First-principles data

| compound | space group | case | functional | remark | computed bandgap energy [eV] | experimental value |
|---|---|---|---|---|---|---|
| Br$_{4}$HgPbTl$_{2}$ | C2/m, monoclinic | under biaxial strain of -1.5% in the (100) plane | HSE06 | - | 2.34 | - |
| AsCa$_{2}$O$_{6}$Sc | Fm$\bar{3}$m, cubic | - | LAK | - | 4.72 | - |
| In3Al2P3As2 | Cm | - | r2SCAN | - | 1.51 | - |
| Ga$_{2}$MgRh$_{4}$V | P4/mmm, tetragonal | - | r2SCAN | - | 0.00 | - |
| rhombohedral Al2CNOY | R-3m | - | HSE06 | - | 0.99 | - |
| GaNb$_{6}$Ti | Amm2, orthorhombic | - | HSE06 | - | 0.00 | - |
| CNa | Immm, orthorhombic | - | MN15 | - | 5.86 | - |
| GaIn$_{2}$Sb$_{3}$ | C2/m, monoclinic | chemically ordered, C2/m | HSE12s | - | 0.00 | - |
| Cd$_{4}$MgS$_{4}$Te | R3m, rhombohedral | ε_[0001] = +1.2%, uniaxial | HSE06 | - | 0.76 | - |
| BiCoO$_{3}$ | Pm$\bar{3}$m, cubic | - | r2SCAN | doubtful: the gap is so narrow that the bands may be crossed or inverted | 0.05 | BiCoO3 (tetragonal perovskite, P4mm): band gap = 1.7 eV (powder, soft X-ray emission and absorption) |
| La$_{2}$Mg | I4/mmm, tetragonal | at 6 gigapascals | r2SCAN | - | 0.00 | - |
| Cd$_{2}$PbS$_{3}$ | I4/mmm, tetragonal | - | HSE06 | - | 0.37 | - |